When the (010) surface plane of ordered GeS₀.₅Te₀.₅ (Cm) (4.0 Å thick film) is calculated with HSE06@PBE, the calculated bandgap energy is 1.50 eV. We ran HSE06@PBE on YCl3 (C2/m) and found that its calculated bandgap energy is 6.05 eV. In experiments on bulk Sr (Fm-3m), the band gap is 0 eV (a metal, no gap). We ran AM05 on the (311) surface plane of bcc Sr (8.0 Å thick film) and found that its calculated bandgap energy is 0.00 eV. In experiments on bulk NbSi2 (P6222), the band gap is 0 eV (a metal, no gap). When the (001) surface plane of C11b NbSi₂ (16.4 Å thick film) is calculated with PBE, the calculated bandgap energy is 0.00 eV. When InAl3AsPSb2 (Pmm2) is calculated with GW (G₀W₀@PBE), the calculated bandgap energy is 1.02 eV. In the lab, bulk Al1 Mg1 (phase not stated) shows a band gap of 0 eV (metallic, no gap). We ran PBE on the (10-10) surface plane of Al1 Mg1 (R-3m) (4.4 Å thick film) and found that its calculated bandgap energy is 0.00 eV. When Al0.5In0.5P (zincblende random alloy, F-43m) is measured, the smallest direct gap is 2.6 eV (film, low-temperature optical absorption). We ran WC on ordered Al₀.₅In₀.₅P (P-4m2) and found that its calculated bandgap energy is 1.48 eV. We ran revPBE on the (11-20) surface plane of Pd1 Ru1 Si4 (R-3m) (8.1 Å thick film) and found that its calculated bandgap energy is 0.00 eV. We ran PBE on a slab model of the (11-20) surface of Al4 C2 Si1 (around 7 Å in thickness, indices relative to the ordered structure's axes, outermost Si exchanged for Ge) and found that its calculated bandgap energy is 0.27 eV. When a slab model of the (100) surface of Ga1 Pd2 Sb1 (ca. 7 Å thick, in the ordered crystal's own setting) is calculated with PBE, the calculated bandgap energy is 0.00 eV. When a 2D form of ordered Hf₀.₅Zr₀.₅Se₂ (P2₁/m) (1L nanosheet) is calculated with PBE+D3(BJ), the calculated bandgap energy is 0.41 eV. As measured, MgZn3O4 (alloy, P63mc) has a band gap of 3.83 eV (film, optical absorption). We ran HSE06@PBE on MgZn3O4 (Pm-3m) and found that its calculated bandgap energy is 2.76 eV.